PET-OMAD-S+D3(BJ) (machine-learned potential) predicts that β-cristobalite silicon(IV) oxide [#122] (-2% [001] uniaxial strain) has a V/N of 14.4 Å³ per atom. Measurements on unstrained SiO2 (P3221) find a volume of 12.56 Å³/atom (diffraction).

revTPSS predicts that cubic AgCdSb [#216] has a V/N of 23.6 Å³ per atom.

PET-OMat-S (machine-learned potential) gives Ir2RhAg [P3m1] a V/N of 15.1 Å³ per atom.

r2SCAN gives rhombohedral TaZrSi2 [#166] a formation energy per atom of -0.42 eV/atom.

LDA predicts that rock-salt NaCl [#225] (6 GPa) has a G_VRH of 24.34 GPa, a polycrystalline Young's modulus (Hill) of 64.16 GPa, a C11 of 132.9 GPa, a C12 of 21.61 GPa and a C44 of 12.94 GPa. When NaCl (Fm-3m) at ambient pressure is measured, the C11 is 48.7 GPa (single crystal, 300 K). When NaCl (halite, Fm-3m) at ambient pressure is measured, the shear modulus is 14.7 GPa (298 K) and the C44 is 12.8 GPa (single crystal, 298 K). When NaCl (rock salt, Fm-3m) at ambient pressure is measured, the Young's modulus is 40 GPa. When NaCl (rock-salt, Fm-3m) at ambient pressure is measured, the C12 is 12.4 GPa (single crystal, 298 K).

PBEsol gives cubic indium monophosphide [#216] (2 GPa) a unit-cell parameter a of 5.819 Å, a theoretical density of 4.914 g/cc, an avg. NN distance rNN of 2.520 Å, a minimum first-shell distance around P of 2.520 Å, a distance from phosphorus to the furthest atom in its first coordination sphere of 2.520 Å and a relative volume change of -2.757 %. In the lab, InP (F-43m) at ambient pressure shows a density of 4.787 g/cm³ (300 K). In the lab, InP (zinc blende, F-43m) at ambient pressure shows a = 5.86 Å (powder XRD).

PET-OMAD-S (machine-learned potential) gives ilmenite-type ZnSiO3 [R-3] a C44 of 29.54 GPa and a Poisson's ratio νH in the Hill approximation of 0.344.

PBEsol gives cubic zinc monoxide [#216] (-1.2% [110] uniaxial strain) a bulk elastic modulus of 149 GPa. In experiments on unstrained ZnO (wurtzite, P63mc), the bulk modulus is 143 GPa.

PET-OMAD-S (machine-learned potential) gives zircon-type yttrium orthoarsenate [#141] a V/N of 13.2 Å³ per atom. Experiment gives YAsO4 (I41/amd) a volume of 12.40 Å³/atom (diffraction).

PBEsol predicts that trigonal ZrSi2N3 [#164] has a theoretical density of 5.673 g/cc, an avg. NN distance rNN of 1.997 Å, a unit-cell parameter a of 2.859 Å, a unit-cell parameter c of 7.834 Å and an average distance from the Si site to its 6 nearest neighbors of 1.965 Å.

r2SCAN predicts that AlAg [P4/mmm] has a mean density of states in a window of roughly ±0.4 eV centred on EF of 0.336 states/eV per atom and a mixing enthalpy (reference states: Al and Ag, both in space group Fm-3m) of 28.76 meV/atom.

PBE gives B3 beryllium monosulfide a V/N of 14.5 Å³ per atom.